Computed values

Compound; Space group; System; Theory; Remark; Result; measured
TaNb4Mo intermetallic; Cmmm; -1% uniaxial strain along [100]; PBEsol; -; "average DOS within approximately ±0.2 eV of the Fermi level 1.173 states/eV per atom; E_strained − E_unstrained 1.015 meV atom⁻¹; uniaxial normal stress (compression negative) -1.842 GPa"; -
L21-TiNi2Al; -; -; PBEsol; -; "ρ 6.456 g cm⁻³; average nearest-neighbour interatomic distance 2.523 Å; lattice parameter a 5.826 Å; average nearest-neighbor distance at the 8-coordinate Ni site 2.523 Å"; density = 6.38 g/cm³ (DO3), a = 5.87 Å (Cu2AlMn type (L21))
SrCaBi2B2S8; Cm; -; HLE17; -; CBM effective mass 0.59 m_e; -
Pb6STe5; P-3m1; -; PBEsol; -; θ_D^el 189.9 K; -
Co2NiAl3; C2/m; -; BEEF-vdW; -; volume per atom 12.2 Å³ per atom; -
La2OCl; R-3m; -; PBEsol; -; "directionally averaged resistivity–mean free path product 10.86 10⁻¹⁶ Ω m²; in-plane ρλ product 10.70 10⁻¹⁶ Ω m²; ρλ product along [001] 11.20 10⁻¹⁶ Ω m²; ν (Hill average) 0.290; longitudinal acoustic velocity (polycrystalline average) 4.563 km s⁻¹; transverse elastic wave velocity in the polycrystal 2.482 km s⁻¹"; -
NbTiCN; R3m; -; r2SCAN; -; "ρ 6.639 g cm⁻³; average nearest-neighbour interatomic distance 2.160 Å; lattice parameter a 3.083 Å; c-axis length 15.21 Å; average nearest-neighbor distance at the 6-coordinate Ti site 2.160 Å"; -
BaSr2La intermetallic; P4/mmm; -; r2SCAN; -; softest optical mode frequency at q = 0 (negative if unstable) 38.73 cm⁻¹; -
Rb2Ag2SeTe; P-6m2; -; HSE06; -; ΔE_f -0.77 eV per atom; -
Zr3Ir6Fe2Co intermetallic; C2/m; -; r2SCAN; doubtful: the cell isn't fully relaxed; ΔE_f -0.57 eV per atom; -
cubic CaHfF6; -; -; PBEsol; -; volume per atom 19.1 Å³ per atom; -
ordered Ga0.8Al0.2As0.6Sb0.4; R3m; -2.4% biaxial strain in the (10-10) plane; PET-OMAD-S+D3(BJ) (machine-learned potential); without LO-TO splitting; maximum zone-center phonon frequency (no LO-TO splitting) 379 cm⁻¹; -
Ag3In2; P-3m1; -; MS1; doubtful: it includes the strain energy of another functional's geometry; ΔE_f -0.06 eV per atom; -
lanthanum manganese zinc nitride (La6MnZnN2); I4/mmm; +2.4% biaxial strain in the (110) plane; PBEsol+SOC; -; "average DOS within approximately ±0.2 eV of the Fermi level 0.996 states/eV per atom; max. atomic spin moment m_s 3.638 Bohr magnetons; largest magnitude of the atomic orbital moment μ_L 0.009 Bohr magnetons"; -
V3Pd4 intermetallic; P6/mmm; -; OFR2; -; average DOS within approximately ±0.2 eV of the Fermi level 0.850 states/eV per atom; -
ZrTaRu intermetallic; I4mm; -; RPA@r²SCAN; -; ΔE_f -0.39 eV per atom; -
CuHg2GaTeS3; P1; -; HSE06; -; volume per atom 24.2 Å³ per atom; -
zirconium manganese sulfide (ZrMn2S6); P-3m1; -; HSE06; -; net spin moment 0.67 μB/atom; -
ordered CuIn0.5Ga0.5SeS; Fmm2; -2.25% uniaxial strain along [010], other dimensions held; vdW-DF-C09; -; calculated minimum direct energy gap 0.234 eV; CuIn0.5Ga0.5SeS (alloy, I-42d): band gap = 1.56 eV (nanostructure, 295 K, optical absorption)
Au2AgZn intermetallic; P4/mmm; -; r²SCAN-L; -; volume per atom 17.0 Å³ per atom; -
titanium hafnium boride (TiHf2B6); P6/mmm; -; r2SCAN; -; "C33 465.4 GPa; C44 264.9 GPa; ν (Hill average) 0.129; longitudinal acoustic velocity (polycrystalline average) 8.102 km s⁻¹; transverse elastic wave velocity in the polycrystal 5.289 km s⁻¹; θ_D^el 815.9 K"; -
hexagonal niobium diboride; -; +3.6% shear strain between [11-20] and [0001]; MACE-MPA-0 (machine-learned potential); -; softest optical mode frequency at q = 0 (negative if unstable) 335.2 cm⁻¹; -
Sc3In2Ga intermetallic; P4/mmm; -; r2SCAN; -; "average DOS within approximately ±0.4 eV of the Fermi level 0.769 states/eV per atom; highest Γ-point phonon frequency of the simulation cell 263.3 cm⁻¹"; -
ordered RbLiSe0.5Te0.5; P4mm; -; PBEsol; without LO-TO splitting; maximum zone-center phonon frequency (no LO-TO splitting) 338 cm⁻¹; -